Calculated properties

## rhombohedral Al₇PAs₂Sb₄ (No. 160), at 4 GPa
evGW0@PBEsol results
computed smallest direct gap: 1.264 eV

## orthorhombic LaSeCl (No. 59)
LMBJ results
computed smallest direct gap: 2.355 eV

## rhombohedral LiBrF₆ (No. 166)
r²SCAN results
computed smallest direct gap: 3.970 eV

## orthorhombic KGeO₂H (No. 63)
TASK results
computed smallest direct gap: 3.350 eV

## orthorhombic TaReTe₄ (No. 59)
rev-vdW-DF2 results
computed smallest direct gap: 0.763 eV

## rhombohedral C₃H₁₂GaN (No. 160), at 4 GPa
HSEsol results
computed smallest direct gap: 6.748 eV

## Ca3V2O8 (C2/m)
HLE16 results
computed smallest direct gap: 3.386 eV
experiment: Ca3V2O8 (R3c): band gap 3.55 eV (powder, UV-vis diffuse reflectance)

## rhombohedral barium bismuth oxide, +3.6% shear strain between [0001] and [11-20]
GGA-PBEsol results
remark: doubtful: the gap is so narrow that the bands may be crossed or inverted
computed smallest direct gap: 0.881 eV

## monoclinic K₂PdHg₂Cl₈ (No. 12), +3% biaxial strain in the (100) plane
r²SCAN results
computed smallest direct gap: 2.030 eV

## triclinic C₁₂H₁₂N₂Te₂ (No. 2), +1.5% uniaxial strain along [001]
HSE06+D3(BJ) results
computed smallest direct gap: 2.139 eV
hole mass (harmonic mean over directions): 1.340 m_e

## γ-gallium(II) selenide (No. 160), +0.5% uniaxial strain along [11-20]
LDA results
computed smallest direct gap: 0.747 eV
experiment: unstrained GaSe (R3m): band gap 2.0 eV

## CdBe2HgSe4 (I-42m)
HSE results
computed smallest direct gap: 1.986 eV
hole mass (harmonic mean over directions): 0.299 m_e

## Ba2ZnMoO6 (Fm-3m)
HSE results
computed smallest direct gap: 3.792 eV

## Cu4Cl2IBr (I-4)
r2SCAN+rVV10 results
computed smallest direct gap: 0.978 eV

## orthorhombic Cd₃HgS₄ (No. 38)
HSE results
computed smallest direct gap: 1.765 eV
median energy of the optical transitions: 6.658 eV

## double perovskite strontium yttrium tantalate, at 8 GPa
r²SCAN results
computed smallest direct gap: 4.551 eV
experiment: Sr2YTaO6 (P21/c) at ambient pressure: optical gap 4.7 eV (at room temperature, from the onset of optical absorption)

## triclinic C₁₄H₁₄N₄O₄ (No. 2), +4.5% biaxial strain in the (100) plane, other dimensions held
rVV10 results
computed smallest direct gap: 1.695 eV

## rhombohedral BaSrSbCl (No. 160)
HSE results
computed smallest direct gap: 1.863 eV
shear modulus (Hill average): 6.35 GPa
Young's modulus (Hill average): 17.35 GPa
elastic constant C11: 40.21 GPa
elastic constant C12: 21.60 GPa
elastic constant C13: 14.23 GPa

## Rb2LiAsF6 (Fm-3m), -3.6% uniaxial strain along [001]
r²SCAN results
computed smallest direct gap: 5.318 eV

## WZ gallium(III) arsenide, +3% biaxial strain in the (11-20) plane, other dimensions held
r²SCAN results
computed smallest direct gap: 0.329 eV
experiment: unstrained GaAs (zincblende, F-43m): band gap 1.4 eV

## triclinic C₃H₆N₈ (No. 2)
SCAN+rVV10 results
computed smallest direct gap: 4.371 eV

## orthorhombic C₂₆H₁₈N₄Ni (No. 36)
r2SCAN+rVV10 results
computed smallest direct gap: 1.497 eV

## triclinic C₁₆H₁₂N₈Se₂ (No. 2)
HSE06+D3 results
computed smallest direct gap: 2.871 eV

## SrHfSe3 (I4/mcm)
HSE results
computed smallest direct gap: 1.667 eV

## rhombohedral Pb₄CdS₂Se₃ (No. 160)
GGA-PBEsol results
computed smallest direct gap: 0.351 eV

## alpha-quartz germanium oxide, +1.5% uniaxial strain along [1-100]
HSE results
computed smallest direct gap: 5.597 eV
experiment: unstrained GeO2 (hexagonal, quartz type, P3121): band gap 6.6 eV

## hexagonal Hg₂NCl (No. 194)
GLLB-SC results
computed smallest direct gap: 2.747 eV

## Pb3MgSe4 (R-3m), -1.5% uniaxial strain along [1-100]
HSE results
computed smallest direct gap: 0.945 eV

## monoclinic LaTlInSbSe₄ (No. 10)
r²SCAN results
computed smallest direct gap: 0.963 eV

## monoclinic Ca₂GaSe₄ (No. 14), on the lattice of Ba2GaSe4
HSE results
computed smallest direct gap: 2.438 eV

## trigonal GaB₂P₂Sb (No. 156)
HSE results
computed smallest direct gap: 1.195 eV

## tetragonal BST 50/50 (No. 99)
HSEsol results
computed smallest direct gap: 3.567 eV
experiment: BaSrTi2O6 (alloy, Pm-3m): smallest direct gap 3.96 eV (film, optical transmittance)